Simulation summary

Au5Pd [P4/mmm] was studied in SOGGA, where its computed band gap equals 0.00 eV. Sr2Ca4Te3Se3 [C2/m] was studied in DFT-r2SCAN, where its mean electronic relative permittivity equals 5.352 and its long-wavelength refractive index (mean over directions) equals 2.313. HfPt3S6Se2 [P3m1] was studied in HSE06+D3(BJ), where its volume equals 18.8 Å³/atom. trigonal Ta$_{8}$SiC$_{3}$ [P$\bar{3}$m1] was studied in SevenNet-l3i5 (machine-learned potential), where its energy of formation equals -0.39 eV/atom. Within Stillinger-Weber (force field), orthorhombic Zn$_{2}$SeTe [Pmn2$_{1}$] is found to have a volume of 25.6 Å³/atom. orthorhombic YCuIn$_{3}$ [Fmm2] was studied in DFT-PBEsol, where its volume equals 22.0 Å³/atom. Within DD-r²SCANH, zinc-blende magnesium selenide [F$\bar{4}$3m] (+1.6% biaxial strain in the (001) plane) is found to have a computed band gap of 4.35 eV. In the lab, unstrained MgSe (zincblende, F-43m) shows a band gap of 4.0 eV. Within SevenNet-0 (machine-learned potential), rhombohedral KHF$_{2}$ (potassium bifluoride) [R$\bar{3}$m] is found to have a volume of 17.9 Å³/atom. Experiment gives KHF2 (I4/mcm) a volume of 13.68 Å³/atom (diffraction). Within DFT-PBEsol, orthorhombic ScAsO$_{4}$ (scandium arsenate) [Cmmm] is found to have a transverse speed of sound in a polycrystal of 4.673 km/s and an elastic Debye temperature of 703.3 K. Within DFT-r2SCAN, monoclinic B$_{4}$N$_{2}$AsP [Pm] (remark: doubtful: the cell and its end members may not have kept one structure) is found to have an energy of mixing from B2NP and B2NAs in the Pmn21 structure of 7.060 meV/atom. tetragonal CuAl$_{5}$ [I4/mcm] was studied in SG4, where its volume equals 16.1 Å³/atom. Within DFT-PBEsol, hexagonal LiCuSe [P$\bar{6}$m2] is found to have a density of states within about 0.2 eV of the Fermi level of 0.054 states/eV per atom, an elastic constant C11 of 130.8 GPa, an elastic constant C12 of 103.2 GPa, an elastic constant C13 of 4.36 GPa, an elastic constant C33 of 59.45 GPa and an elastic constant C44 of -2.17 GPa. Within PET-OMAD-S (machine-learned potential), orthorhombic GaGe [Cmc2$_{1}$] is found to have an energy of formation of 0.05 eV/atom. Within PET-OMAD-S (machine-learned potential), Hf2SiGeO8 [I-4m2] is found to have a bulk modulus of 219 GPa. Within DFT (LDA), AuPd2 [Immm] is found to have a density of states within about 0.2 eV of the Fermi level of 1.457 states/eV per atom and a mean Fermi velocity of 2.839 10⁵ m/s. tetragonal MgCu$_{2}$GeSe$_{4}$ [I$\bar{4}$2m] (+3% uniaxial strain along [001], other dimensions held) was studied in revPBE0, where its computed band gap equals 1.77 eV.